ZnPt4Hf2Mg(10-10) surface (space group R-3m, no. 166), thickness t = 6.5 Å; HSE06; theoretical E_gap 0.00 eV
Zn2AuTi, (110) thin film, film thickness ~9 Å; vdW-DF2; theoretical E_gap 0.00 eV
VCaO3, (100) thin film, thickness ~8 Å, S replacing the outermost O atoms; HSE06; theoretical E_gap 0.00 eV
Ti3Ru2Pt (space group P4/mmm), (101) surface, 8.8 Å film; r2SCAN; theoretical E_gap 0.00 eV
NaLiBe2P2 (space group P-3m1); HSE06; theoretical E_gap 2.28 eV
SnCo8 (space group I4/mmm, no. 139); HSE06; theoretical E_gap 0.00 eV
B20 osmium monosilicide; r2SCAN; theoretical E_gap 0.62 eV [expt.: band gap 0.34 eV (cubic)]
strontium metatantalate(11-20) surface (space group P-31m, no. 162), thickness t = 10.6 Å; HISS; theoretical E_gap 6.68 eV [expt.: bulk SrTa2O6 (Pnma): band gap 4.4 eV (powder, diffuse-reflection absorption spectroscopy)]
Ga3AlIn6P4As6 (space group Pm, no. 6); HSE06; theoretical E_gap 0.82 eV
AlAuCaSr(110) surface (space group Amm2, no. 38), thickness t = 10.9 Å; HSE06; theoretical E_gap 0.00 eV
CsRbCd2P2 (space group P-3m1), (11-20) surface, 8.8 Å film; HISS; theoretical E_gap 1.85 eV
TaNb2Si5Ge (space group P1); PBEsol; theoretical E_gap 0.00 eV
AlPt2Y3Mg3 (space group P-62m, no. 189); PBEsol; theoretical E_gap 0.00 eV
Hf2ZnC, (10-10) film, about 8 Å thick (on the ordered crystal's own axes); LDA; theoretical E_gap 0.00 eV
NbPd2, (110) film, about 9 Å thick, with Ti for the outermost Nb; PBEsol; theoretical E_gap 0.00 eV
AlGa2Mn3 (space group Cmmm, no. 65); HISS; theoretical E_gap 0.00 eV